{"formula": "Ba2OS", "sg": "Pmn21", "xc": "r²SCAN+rVV10 and r²SCAN", "C44 [GPa]": 19.3, "C55 [GPa]": 18.4, "C66 [GPa]": 29.2}
{"formula": "TeSO4", "sg": "Cc", "xc": "r2SCAN", "C44 [GPa]": 20.5, "C55 [GPa]": 17.6, "C66 [GPa]": 28.2, "C15 [GPa]": 18.8, "C25 [GPa]": -6.1, "C35 [GPa]": -1.6}
{"formula": "MgAl10O16 (magnesium aluminum oxide)", "sg": "R3m", "xc": "r2SCAN", "C11 [GPa]": 414, "C12 [GPa]": 130, "C13 [GPa]": 101, "C33 [GPa]": 385, "C44 [GPa]": 88.9, "C14 [GPa]": -39.1}
{"formula": "C6H16Cl2N2O3", "sg": "P21", "xc": "r²SCAN+rVV10 and r²SCAN", "C46 [GPa]": 1.3}
{"formula": "ordered Hf0.5Zr0.5SiO4", "sg": "I-4m2", "xc": "r2SCAN", "C11 [GPa]": 434, "C12 [GPa]": 68.2, "C13 [GPa]": 155, "C33 [GPa]": 491, "C44 [GPa]": 113, "C66 [GPa]": 51.2}
{"formula": "BaSi7N10", "sg": "Pc", "xc": "r2SCAN", "C11 [GPa]": 320, "C12 [GPa]": 137, "C13 [GPa]": 87.4, "C22 [GPa]": 323, "C23 [GPa]": 76.3, "C33 [GPa]": 357}
{"formula": "C13H14Cl2CoN2", "sg": "Imm2", "xc": "r²SCAN+rVV10 and HSE06", "C44 [GPa]": 12.2, "C55 [GPa]": 7.5, "C66 [GPa]": 6.9}
{"formula": "Al2La6SiS14", "sg": "P3", "xc": "r2SCAN", "C11 [GPa]": 112, "C12 [GPa]": 40.3, "C13 [GPa]": 45.4, "C33 [GPa]": 80.7, "C44 [GPa]": 34.4, "C14 [GPa]": 2.2}
{"formula": "YInSe3 (yttrium indium selenide)", "sg": "P3m1", "xc": "r²SCAN+rVV10 and r²SCAN", "C11 [GPa]": 79.1, "C12 [GPa]": 30.2, "C13 [GPa]": 19.9, "C33 [GPa]": 42.5, "C44 [GPa]": 12.4, "C14 [GPa]": 5.8}
{"formula": "Bi3AlS6", "sg": "Cmc21", "xc": "r²SCAN+rVV10 and r²SCAN", "C44 [GPa]": 18.6, "C55 [GPa]": 18.2, "C66 [GPa]": 14.9}
{"formula": "Mg4P6ON12", "sg": "I-43m", "xc": "r2SCAN", "C11 [GPa]": 249, "C12 [GPa]": 108, "C44 [GPa]": 101}
{"formula": "Ca5Al6O14", "sg": "Cmc21", "xc": "r2SCAN", "C11 [GPa]": 204, "C12 [GPa]": 74.6, "C13 [GPa]": 68.2, "C22 [GPa]": 209, "C23 [GPa]": 58.9, "C33 [GPa]": 198}
{"formula": "SrHfSi3O9", "sg": "P-6c2", "xc": "r2SCAN", "C11 [GPa]": 175, "C12 [GPa]": 66.3, "C13 [GPa]": 85.1, "C33 [GPa]": 214, "C44 [GPa]": 54.1}
{"formula": "Sc2VO8As", "sg": "I-4m2", "xc": "r2SCAN", "C11 [GPa]": 276, "C12 [GPa]": 70.6, "C13 [GPa]": 114, "C33 [GPa]": 345, "C44 [GPa]": 55.7, "C66 [GPa]": 36.1}
{"formula": "Ba2VSi2O8", "sg": "P4bm", "xc": "r²SCAN+U and HSE06", "C11 [GPa]": 194, "C12 [GPa]": 91.3, "C13 [GPa]": 49.7, "C33 [GPa]": 102, "C44 [GPa]": 31.7, "C66 [GPa]": 70.5}
{"formula": "BaNiF4 (barium nickel fluoride)", "sg": "Cmc21", "xc": "r²SCAN+U and HSE06", "C44 [GPa]": 21.4, "C55 [GPa]": 45.1, "C66 [GPa]": 29.9}
{"formula": "intermetallic Ti3Ni4Bi4", "sg": "I-42m", "xc": "r2SCAN", "C11 [GPa]": 183, "C12 [GPa]": 74.9, "C13 [GPa]": 72.9, "C33 [GPa]": 177, "C44 [GPa]": 54.6, "C66 [GPa]": 58.1}
{"formula": "WTe3O12", "sg": "P2", "xc": "r2SCAN", "C44 [GPa]": 56.0, "C55 [GPa]": 18.9, "C66 [GPa]": 37.6, "C15 [GPa]": -0.3, "C25 [GPa]": -6.3, "C35 [GPa]": -1.3}
{"formula": "Mn4P6ON12", "sg": "I-43m", "xc": "r²SCAN and HSE06", "C11 [GPa]": 232, "C12 [GPa]": 122, "C44 [GPa]": 90.2}
{"formula": "Pb3GeO5", "sg": "P21", "xc": "r2SCAN", "C44 [GPa]": 26.5, "C55 [GPa]": 27.6, "C66 [GPa]": 32.9, "C15 [GPa]": 2.7, "C25 [GPa]": 2.3, "C35 [GPa]": 0.3}
{"formula": "BaAlBO3F2", "sg": "P-62c", "xc": "r2SCAN", "C11 [GPa]": 165, "C12 [GPa]": 78.9, "C13 [GPa]": 41.3, "C33 [GPa]": 97.8, "C44 [GPa]": 42.5}
{"formula": "BaGa2Se4", "sg": "I422", "xc": "r²SCAN+rVV10 and r²SCAN", "C11 [GPa]": 51.9, "C12 [GPa]": 19.8, "C13 [GPa]": 18.8, "C33 [GPa]": 87.1, "C44 [GPa]": 20.5, "C66 [GPa]": 15.4}
{"formula": "Zn(NH3)CO3", "sg": "Pna21", "xc": "r²SCAN+rVV10 and r²SCAN", "C44 [GPa]": 17.2, "C55 [GPa]": 12.3, "C66 [GPa]": 6.0}
{"formula": "LuY7O12 (lutetium yttrium oxide)", "sg": "I212121", "xc": "r2SCAN", "C11 [GPa]": 225, "C12 [GPa]": 114, "C13 [GPa]": 114, "C22 [GPa]": 226, "C23 [GPa]": 114, "C33 [GPa]": 226}
{"formula": "Na2GeO3", "sg": "Cmc21", "xc": "r2SCAN", "C44 [GPa]": 46.7, "C55 [GPa]": 35.5, "C66 [GPa]": 17.6}
{"formula": "InP4N7", "sg": "Pmn21", "xc": "r2SCAN", "C44 [GPa]": 83.6, "C55 [GPa]": 96.6, "C66 [GPa]": 95.2}
{"formula": "LaMg2VN4 (lanthanum magnesium vanadium nitride)", "sg": "Pmn21", "xc": "r2SCAN", "C44 [GPa]": 40.0, "C55 [GPa]": 60.4, "C66 [GPa]": 56.0}
{"formula": "La4O4S3", "sg": "Amm2", "xc": "r2SCAN", "C11 [GPa]": 142, "C12 [GPa]": 51.4, "C13 [GPa]": 53.0, "C22 [GPa]": 180, "C23 [GPa]": 61.4, "C33 [GPa]": 125}
{"formula": "intermetallic Zr2RuPtBi2", "sg": "I-42d", "xc": "r2SCAN", "C11 [GPa]": 212, "C12 [GPa]": 96.6, "C13 [GPa]": 95.7, "C33 [GPa]": 214, "C44 [GPa]": 54.6, "C66 [GPa]": 52.2}
{"formula": "MnC6N2H4Br2", "sg": "P21", "xc": "r²SCAN+rVV10 and HSE06", "C46 [GPa]": -5.5}
{"formula": "YAgTe2 (yttrium silver telluride)", "sg": "P-421m", "xc": "r²SCAN+rVV10 and r²SCAN", "C11 [GPa]": 69.7, "C12 [GPa]": 34.1, "C13 [GPa]": 38.5, "C33 [GPa]": 64.0, "C44 [GPa]": 27.0, "C66 [GPa]": 38.7}
{"formula": "h-MnYO3", "sg": "P63cm", "xc": "r²SCAN+U and HSE06", "C11 [GPa]": 228, "C12 [GPa]": 112, "C13 [GPa]": 128, "C33 [GPa]": 326, "C44 [GPa]": 101, "experiment": "C11 185 GPa (hexagonal, single crystal, 4 K, pulsed-echo ultrasound), C33 298 GPa (hexagonal, single crystal, 4 K, pulsed-echo ultrasound), C44 98.6 GPa (hexagonal, single crystal, 4 K, pulsed-echo ultrasound)"}